First-principles data

double perovskite strontium aluminum tantalate by HSE06+BSE → binding energy of the lowest direct exciton 0.943 eV, refractive index at 589 nm with excitons 2.059
3R-AgScO2 by G0W0+BSE → binding energy of the lowest direct exciton 0.355 eV, energy of the lowest bright exciton 3.809 eV, refractive index at 589 nm with excitons 2.481
rhombohedral KBa2O6Cl (R-3m, no. 166) by HSE06+BSE → binding energy of the lowest direct exciton 1.463 eV
alpha-carbon tetrafluoride (C2/c, no. 15), at 2 gigapascals by HSE06+BSE → binding energy of the lowest direct exciton 3.378 eV, energy of the lowest bright exciton 9.933 eV, refractive index at 589 nm with excitons 1.380
hexagonal thallium fluoride (TlF) (P63/mmc, no. 194) by HSE06+BSE → binding energy of the lowest direct exciton 0.628 eV, energy of the lowest bright exciton 3.309 eV, refractive index at 589 nm with excitons 2.271; vs experiment: TlF (Pbcm): refractive index = 2.055 (at 589 nm)
double perovskite Cs2NaYbCl6 by HSE06+BSE → binding energy of the lowest direct exciton 1.624 eV, energy of the lowest bright exciton 5.602 eV, refractive index at 589 nm with excitons 1.815
alpha-cristobalite silica, +3% shear deformation between [001] and [110] by HSE06+BSE → binding energy of the lowest direct exciton 1.366 eV, refractive index at 589 nm with excitons 1.566; vs experiment: unstrained SiO2 (low-cristobalite, P41212): refractive index = 1.484 (at 589 nm, 298 K, synthetic, mean index, white light, immersion); unstrained SiO2 (α-quartz, P3121): exciton binding energy = 0.6 eV (single crystal, approximate, absorption edge minus first exciton peak)
SeO2 (P212121), +3.6% shear strain between [100] and [001] by HSE06+BSE → binding energy of the lowest direct exciton 1.016 eV, energy of the lowest bright exciton 3.840 eV, refractive index at 589 nm with excitons 2.177; vs experiment: unstrained SeO2 (P42/mbc): refractive index = 1.76 (at 589 nm)
rhombohedral MgB2GeO6 (R-3, no. 148), +4.5% shear deformation between [1-100] and [0001] by G0W0+BSE → binding energy of the lowest direct exciton 0.862 eV, energy of the lowest bright exciton 6.912 eV, refractive index at 589 nm with excitons 1.796
fergusonite lutetium tantalate (C2/c, no. 15), ε_biax = +1% in the (001) plane by HSE06+BSE (remark: doubtful) → binding energy of the lowest direct exciton 0.871 eV, energy of the lowest bright exciton 5.417 eV, refractive index at 589 nm with excitons 2.181
MoSbF6 (R-3) by HSE06+BSE → binding energy of the lowest direct exciton 3.346 eV, energy of the lowest bright exciton 2.968 eV
CH6BF4N3 (R3m) by HSE06+BSE → binding energy of the lowest direct exciton 2.097 eV, energy of the lowest bright exciton 5.391 eV, refractive index at 589 nm with excitons 1.544
MgHF (Pmn21) by HSE06+BSE → binding energy of the lowest direct exciton 0.815 eV, energy of the lowest bright exciton 5.623 eV, refractive index at 589 nm with excitons 1.736
anatase TiO2 (I41/amd), -1.5% uniaxial strain along [100] by HSE06+BSE → binding energy of the lowest direct exciton 0.371 eV, energy of the lowest bright exciton 3.713 eV, onset of strong absorption (10 per μm) 3.567 eV, reflectance at 589 nm 19.08 %, refractive index at 589 nm 2.551; vs experiment: TiO2 (I41/amd): exciton binding = 0.18 eV (for the direct exciton, relative to the direct gap, at 20 K, by photoemission and ellipsometry, on an n-doped single crystal); unstrained TiO2 (anatase, I41/amd): refractive index = 2.5 (visible light, approximate average value)
hexagonal germanium dioxide by HSE06+BSE → binding energy of the lowest direct exciton 0.817 eV, energy of the lowest bright exciton 4.808 eV, refractive index at 589 nm with excitons 1.800; vs experiment: refractive index = 1.735 (quartz)
rhombohedral ScCr2AlO6 (R3, no. 146), +1.6% [0001] uniaxial strain, lateral dimensions fixed by HSE06+BSE → binding energy of the lowest direct exciton 2.251 eV